DFT results

formula	space group	case	method	magnetic moment [μB per atom]	measured
NiPd	P-3m1	-	DFT (PBE)	0.5	-
B2CoFe2Pd	Cm, monoclinic	cell parameters taken from Fe2CoNiB2	WC	0.8	-
CoFe2Ni	P4/mmm, tetragonal	-0.5% isotropic strain within the (100) plane	TPSS	2.0	-
MnMoGe2	P21	-2% biaxial strain in the (001) plane	DFT-LDA	0.5	-
Fe4CoPt5	P4/mmm	-0.75% uniaxial strain along [100]	DFT (PBEsol)	1.5	-
potassium cobalt fluoride	P4/mmm, tetragonal	under 1.5 GPa pressure	HSE06 hybrid DFT	0.0	-
CaMnBi2	P4/nmm	+3.6% biaxial strain in the (100) plane, other dimensions held	DFT-LDA	0.0	-
CrGe3La	P6_3/mmc, hexagonal	-	r2SCAN meta-GGA	0.4	saturation moment per atom 0.25 μB (hexagonal)
CrN2Nb	R-3m, rhombohedral	-	DFT-LDA	0.5	-
BCoFe	Ima2, orthorhombic	-	DFT (PBEsol)	1.0	-
iron monoboride	Pnma, orthorhombic	-	DFT (PBE)	0.6	saturation moment per atom 0.56 μB (FeB type, bulk magnetic measurements)
CdFeO4Sr2	I4/mmm, tetragonal	-2.4% isotropic strain within the (100) plane	DFT (PBEsol)	0.4	-
Ba2CuS3	P-6, hexagonal	cell parameters taken from Ba2CuSe3	DFT (PBE)	0.2	-
CoPt	Pm-3m, cubic	under 4 GPa pressure	DFT-LDA	1.1	CoPt (P4/mmm) at ambient pressure: net moment 1.2 μB/atom
Fe5Pt2Ni4Ag	Pmm2	+2.25% shear strain between [010] and [001]	vdW-DF2	1.4	-
FeMnNi3Pd3	P4mm, tetragonal	-	DFT (PBE)	1.2	-